[r²SCAN] orthorhombic HfTaAs in Pnma: ratio of the second-largest to the largest principal plasma energy = 0.97, flat-surface solar absorptance = 45 %, visible light transmittance of a film 200 nm thick = 0.00 %, −ε′/ε″ (555 nm) = 0.00, reflectance at 555 nm = 53 %, reflectance difference between polarizations at 555 nm = 5 points
[r²SCAN] orthorhombic HfTi3C4 in Cmmm: E_f = -0.96 eV atom⁻¹
[r²SCAN] orthorhombic ZrWMo (010) surface in Imma: surface energy σ = 3.04 J m⁻²
[r²SCAN] HgCd2Te3 in Cmc21: rigidity modulus = 14 GPa, Young modulus = 37 GPa
[r²SCAN] tetragonal LaScSi in I4/mmm: E_f = -0.70 eV atom⁻¹
[r2SCAN+rVV10] hexagonal Zr5Sb3As in P6_3/mcm: bulk modulus B0 = 122 GPa
[r²SCAN] Sr3Ta6Si4O26 in P-62m: rigidity modulus = 77 GPa, Young modulus = 182 GPa
[r²SCAN] tetragonal EuMnSbF in P4/nmm (remark: without scattering by spins): a-axis lattice thermal conductivity at 300 K (r2SCAN, phonon BTE) = 4.14 W m⁻¹ K⁻¹, b-axis lattice thermal conductivity at 300 K from the Boltzmann transport equation with r2SCAN = 4.14 W m⁻¹ K⁻¹, lattice thermal conductivity along the c axis at 300 K (BTE, r2SCAN) = 2.96 W m⁻¹ K⁻¹, κL (avg., isotopically pure, 300 K, r2SCAN-BTE) = 3.76 W m⁻¹ K⁻¹, LTC in the direction of easiest heat flow at 300 K from the phonon Boltzmann equation at the r2SCAN level = 4.14 W m⁻¹ K⁻¹
[Boltzmann equation in the hybrid HSE06] Ca2LaTaO6 in Pc: ratio of coherences' conductivity κC to total lattice thermal conductivity at 300 K (Boltzmann equation, HSE06) = 35.00 %, max-to-min anisotropy ratio of the phonon thermal conductivity at 300 K from HSE06 BTE calculations = 1.07, smallest eigenvalue of the HSE06 κl tensor at 300 K = 1.57 W m⁻¹ K⁻¹, mode-averaged relative phonon linewidth ⟨Γ/ω⟩ (HSE06 + BTE, 300 K) = 4.90 %, orientationally averaged κph at T = 300 K from the BTE with HSE06 force constants = 1.62 W m⁻¹ K⁻¹
[r²SCAN] rhombohedral RuRh4 in R-3m: bulk modulus B0 = 293 GPa
[r²SCAN] tetragonal FeCo4 in I4/m: largest atom-resolved magnetic moment = 3.00 μ_B, saturation magnetisation μ_0M_s = 2.21 T, abs((N_↑ − N_↓)/(N_↑ + N_↓)) at EF = 64 %, energy of the lowest non-ferromagnetic order relative to the ferromagnetic state = 197 meV per magnetic atom [measured: Fe0.2Co0.8 (alloy): saturation moment per atom 1.95 μB]
[r²SCAN] rhombohedral CaMg2(AsO4)2 in R-3: computed electronic band gap = 4.23 eV
[r²SCAN] orthorhombic TbTeBr in Pmmn: crystal density = 5.56 g/cm^3, E_compound − E_competing phases = 16 meV/atom
[HSE06] monoclinic Ag2CO3 in P2_1/m: mean atomic volume = 13.7 A^3/atom [measured: volume 12.57 Å³/atom (diffraction)]
[r2SCAN+U] wolframite-type MgWO4: E_f = -2.60 eV atom⁻¹ [measured: formation enthalpy -1535 kJ/mol, or -2.652 eV/atom (monoclinic, 298 K)]
[r²SCAN] hexagonal CaAu2Zn3 (20-21) surface in P6/mmm: work function Φ = 3.76 eV
[r2SCAN's bands fitted to HSE06's (with spin-orbit coupling)] AgZnInTe3 in C2221, temperature: 600, bands: hse06, carriers: electrons, doping: 19: bandgap of the input band structure (HSE06 with SOC) = 1.01 eV
[r²SCAN] Ho5SiSe5 in C2/m: λep⟨(ħω)²⟩ = 68.5 meV², logarithmic moment ω_log of the Eliashberg spectral function at the r2SCAN level, after any spin-orbit correction = 14.9 meV
[the Boltzmann equation for a metal (r2SCAN, scaled by Ziman's formula, with PBEsol's spin-orbit correction)] cubic La3SnO in Pm-3m: ρph(77 K) from Ziman's formula (r2SCAN, with any SOC correction) = 8.87 μΩ·cm
[r²SCAN] tetragonal SrPtSn3 in I4mm: majority-minus-minority spin polarisation of the current = 0.00 %, smallest principal value of the plasma frequency tensor = 3.83 eV, maximum plasma frequency over all directions = 4.37 eV, resistivity–mean free path product = 21.7 10⁻¹⁶ Ω m², product of bulk resistivity and mean free path along the most favourable axis = 20.7 10⁻¹⁶ Ω m², resistivity–mean free path product along the least favorable axis = 23.9 10⁻¹⁶ Ω m²
[r²SCAN] orthorhombic Zr3Pd4Zn4 in Immm, NSP calculation: mean atomic volume = 17.1 A^3/atom
[r²SCAN] orthorhombic Cu2GeTe3 in Imm2: magnetization M = 0.00 Bohr magnetons per atom
[r²SCAN] monoclinic CuCdAlTe3 (101) surface in Cc: surface energy σ = 0.36 J m⁻²
[r2SCAN+rVV10] tetragonal AgInGeS4 in I-4: mean atomic volume = 22.9 A^3/atom
[anisotropic Eliashberg theory in r2SCAN] monoclinic TiNb2C2 in C2/c: Tc (anisotropic Eliashberg, r2SCAN, any SOC correction included) = 6.3 K
[Boltzmann equation in r2SCAN, with Mg's mass set to 40.1] trigonal Bi2MgO6 in P-31m, temperature: 300, mass of: Mg, mass: 40.1: relative coherence contribution to the lattice thermal conductivity at 300 K (BTE, r2SCAN, one element's mass changed) = 4.06 %, four-phonon scattering fraction for heat-carrying modes at 300 K from the Boltzmann transport equation with r2SCAN and an altered atomic mass for one element = 6.4 %, phonon mean free path at 50% cumulative lattice thermal conductivity at 300 K (BTE, r2SCAN, one element's mass changed) = 30.3 nm, κL along a at 300 K (BTE, r2SCAN, one element's mass modified) = 6.77 W m⁻¹ K⁻¹, phonon thermal conductivity along the b axis at T = 300 K from r²SCAN Boltzmann transport calculations with the mass of one atomic species modified = 6.77 W m⁻¹ K⁻¹, r²SCAN Boltzmann transport lattice thermal conductivity κ_lat along c at 300 K with an artificial mass for one element = 4.84 W m⁻¹ K⁻¹
[r2SCAN+rVV10] K2SiAs2 in Ibam: computed electronic band gap = 1.30 eV
[r²SCAN] cubic Ca3MgO (210) surface in Pm-3m: work function Φ = 2.93 eV
[an independent-particle absorption spectrum (r2SCAN, shifted to HSE06's gap)] rhombohedral GaAlSb2 in R3m: computed blueshift of the optical absorption onset from the electronic band gap = 0.08 eV, birefringence at a wavelength of 589 nm = 0.029, refractive index at 589 nm = 4.21
[r²SCAN] Ba2CuS3 in Immm: ρ(300 K) for 8 nm × 8 nm wire (r2SCAN, SOC-corrected where applicable) = 24.0 μΩ·cm, electron transport relaxation time τtr at 300 K (Drude model, r2SCAN, incl. any SOC correction) = 15.5 fs, ρph(77 K) from Ziman's formula (r2SCAN, with any SOC correction) = 9.44 μΩ·cm, ωp (r2SCAN + SOC correction, if any) = 2.30 eV, relative temperature coefficient of the electron-phonon resistivity, d(ln ρ)/dT, at 300 K = 0.361 % per K, r2SCAN electrical resistivity anisotropy ratio (max/min, including any SOC correction) = 162.29
[r2SCANh] orthorhombic BaTa6O16 in Amm2: E_f = -3.17 eV atom⁻¹
[r2SCAN+rVV10] rhombohedral Ge8Te7Se in R3m: computed electronic band gap = 0.43 eV